When Ga4PAsSb2 (Cm) (+1.6% biaxial strain in the (001) plane, other dimensions held) is calculated with DFT-HSE06, the calculated E_g (direct) is 0.862 eV.

We ran PBE0@PBE on GeSnZr2O6 (P4/mmm) (at 4 GPa) and found that its calculated E_g (direct) is 3.467 eV.

When SnGe13 (Cm) (-2% biaxial strain in the (010) plane) is calculated with PBE0, the calculated E_g (direct) is 0.769 eV.

We ran DFT-r2SCAN on Ga2AlBN4 (Cm) and found that its calculated E_g (direct) is 3.240 eV.

We ran DFT-HSE06 on 21R-SiC (R3m) and found that its calculated E_g (direct) is 3.958 eV. Measurements on SiC (3C, F-43m) find a smallest direct gap of 5.8 eV (X5v-X1c critical point transition, assigned with band calculation, reflectivity).

We ran PBE+D3(BJ) on Mo4S5Se3 (Cm) (-1.2% biaxial strain in the (100) plane) and found that its calculated E_g (direct) is 1.246 eV.

We ran DFT-PBE on Ba2SnTiO6 (P4/mmm) (-1% biaxial strain in the (110) plane) and found that its calculated E_g (direct) is 2.050 eV.

When MgZnO2 (P3m1) (+1.6% uniaxial strain along [0001], other dimensions held) is calculated with HSE06@PBE, the calculated E_g (direct) is 3.388 eV. When MgZnO2 (alloy, P63mc) is measured, the band gap is 4.5 eV (film).

When t-ZrO2 (at 7.5 GPa) is calculated with HSE06@PBE, the calculated E_g (direct) is 6.280 eV. Measurements on ZrO2 (tetragonal, P42/nmc) find a smallest direct gap of 5.87 eV (film, nanostructure, 5 nm layers in Al2O3 nanolaminate, Al2O3 absorption subtracted, optical transmission and reflection).

When WMoTe4 (P-6m2) (at 4.5 GPa) is calculated with GW (G0W0 from PBE), the calculated E_g (direct) is 1.076 eV.

We ran DFT-HSE06 on Al2PSb (R3m) and found that its calculated E_g (direct) is 0.950 eV.

When 2H-MoTe2 (at 0.5 GPa) is calculated with GW (G0W0 from PBE), the calculated E_g (direct) is 1.304 eV. As measured, MoTe2 (P63/mmc) at ambient pressure has a smallest direct gap of 1.03 eV (room-temperature photoluminescence).